Computed values

Li3PO2S2 [P21/c, monoclinic], gap: G0W0, wavelength: 237, thickness: 500 | G0W0 from r2SCAN | calculated band gap by G0W0 to which the spectrum is moved 6.17 eV
YPdGe [Imm2, orthorhombic] | DFT-r2SCAN | energy of formation -1.05 eV/atom
Li2GaAlO4 [Pc] | G0W0 from r2SCAN | calculated excess of the least direct gap over the band gap by G0W0, before the exciton 0.00 eV
KTiO2 [R-3m, rhombohedral], wavelength: 633, thickness: 10 | PBEsol, from the optical spectrum | plasma energy of the free electrons 3.47 eV
CaIBr [P21/c], temperature: 300 | Boltzmann equation in PET-MAD, on a structure that the potential relaxed and DFT didn't | share of the lattice thermal conductivity that is tunnelling between modes at 300 K by the Boltzmann equation in a learned potential 18 % | share of the heat-carrying phonons' scattering that is by four-phonon collisions at 300 K by the Boltzmann equation in a learned potential 7 % | free path beyond which half of the heat is carried at 300 K by the Boltzmann equation in a learned potential 13.2 nm
CsAuO2 [Cmcm] | DFT-r2SCAN | density 6.09 g/cm³ | energy above competing phases -102 meV/atom | cohesive energy 3.34 eV/atom
BaMg2Ge2O7 [Cmcm] | DFT-r2SCAN | mean linear thermal expansion at 300 K in the full quasi-harmonic approximation by r2SCAN 0.6 10⁻⁶/K | share of the positive part of the expansion at 300 K that modes with a negative Grüneisen parameter cancel, by r2SCAN 76 % | thermal expansion along the least expanding axis at 300 K by r2SCAN -22.7 10⁻⁶/K
Nb3CAs2 [P63/mmc] | DFT-r2SCAN | net moment 0.00 μB/atom
KSnS [P-3m1, trigonal] | HSE06 with spin-orbit coupling | band gap by HSE06 with spin-orbit coupling 0.31 eV
KNa2AgBr4 [I-4m2, tetragonal], element: Ag | r2SCAN+rVV10, harmonic | root-mean-square displacement of Ag along one axis at 298 K by r2SCAN 0.226 Å
La2CF [Fd-3m, cubic] | DFT-r2SCAN | energy of formation -1.67 eV/atom
PbTeO3 (lead tellurite) [P21/m, monoclinic] | r2SCAN+rVV10 | volume 16.8 Å³/atom; vs experiment: PbTeO3 (C2/c): volume = 17.79 Å³/atom (diffraction)
CsSn5 [P6/mmm, hexagonal] | r2SCAN+rVV10 | width of the hyperbolic range of photon energy 2.15 eV | chroma C* 2 | lightness L* 85 | redness a* 2 | yellowness b* 1 | least plasma energy over polarisations 1.92 eV
Ba3Ga3Si2AsO14 [P321] | PBEsol, for one domain at 0 K | size of the longitudinal piezoelectric coefficient d along c 0.0 pC/N
SrPd2H3 [I4/mmm, tetragonal] | DFT-r2SCAN | calculated band gap 0.00 eV
ZrIrSn [P-62m, hexagonal] | DFT-r2SCAN | volume 19.3 Å³/atom; vs experiment: volume = 18.88 Å³/atom (diffraction)